{"formula": "CdI2-type stannic selenide", "xc": "PBE+D3(BJ)", "unit-cell parameter a [Å]": 3.834, "cell length c [Å]": 6.002, "density ρ [g/cc]": 6.012, "mean distance to the closest neighbouring atom [Å]": 2.727, "experimental value": "a = 3.81, c = 6.133 Å (hexagonal layered, powder X-ray diffraction), density = 6.01 g/cm³ (trigonal)"}
{"formula": "In5AgTe8", "sg": "C2", "xc": "DFT (PBEsol)", "unit-cell parameter a [Å]": 8.785, "b-axis length [Å]": 12.37, "cell length c [Å]": 8.802, "density ρ [g/cc]": 5.910, "mean distance to the closest neighbouring atom [Å]": 2.780, "angle between the a and c axes of the conventional cell [deg]": 90.21}
{"formula": "Rb2MgZnF6", "sg": "P4/mmm", "case": "+0.75% biaxial strain in the (001) plane", "xc": "DFT (PBEsol)", "unit-cell parameter a [Å]": 4.113, "cell length c [Å]": 8.118, "density ρ [g/cc]": 4.530, "mean distance to the closest neighbouring atom [Å]": 2.207, "shortest Rb–neighbor distance in the first coordination shell [Å]": 2.885, "maximum distance from Rb to its first-shell neighbors [Å]": 2.908}
{"formula": "ZnY2Se4", "sg": "P3m1", "case": "at 1.5 GPa", "xc": "DFT (PBEsol)", "unit-cell parameter a [Å]": 4.507, "cell length c [Å]": 11.93, "density ρ [g/cc]": 4.423, "mean distance to the closest neighbouring atom [Å]": 2.549}
{"formula": "PtZrSi2", "sg": "Pmc21", "case": "+1% uniaxial strain along [010]", "xc": "DFT (PBEsol)", "unit-cell parameter a [Å]": 3.034, "b-axis length [Å]": 6.989, "cell length c [Å]": 6.117, "density ρ [g/cc]": 8.769, "mean distance to the closest neighbouring atom [Å]": 2.550, "shortest Si–neighbor distance in the first coordination shell [Å]": 2.453}
{"formula": "ordered AlP0.5As0.5", "sg": "P3m1", "case": "at 1.5 GPa", "xc": "DFT (PBE)", "unit-cell parameter a [Å]": 3.939, "cell length c [Å]": 12.94, "density ρ [g/cc]": 3.054, "mean distance to the closest neighbouring atom [Å]": 2.402, "shortest P–neighbor distance in the first coordination shell [Å]": 2.378, "maximum distance from P to its first-shell neighbors [Å]": 2.397}
{"formula": "TlCdAg2", "sg": "Pmm2", "case": "-3% uniaxial strain along [100]", "xc": "DFT (PBE)", "unit-cell parameter a [Å]": 3.182, "b-axis length [Å]": 4.870, "cell length c [Å]": 5.453, "density ρ [g/cc]": 10.46, "mean distance to the closest neighbouring atom [Å]": 3.005, "shortest Cd–neighbor distance in the first coordination shell [Å]": 2.981}
{"formula": "ordered Si0.5Ge2.5N4", "sg": "Pm", "case": "+0.5% biaxial strain in the (001) plane", "xc": "DFT-LDA", "unit-cell parameter a [Å]": 7.985, "b-axis length [Å]": 3.059, "cell length c [Å]": 7.945, "density ρ [g/cc]": 4.979, "mean distance to the closest neighbouring atom [Å]": 1.804, "shortest N–neighbor distance in the first coordination shell [Å]": 1.731}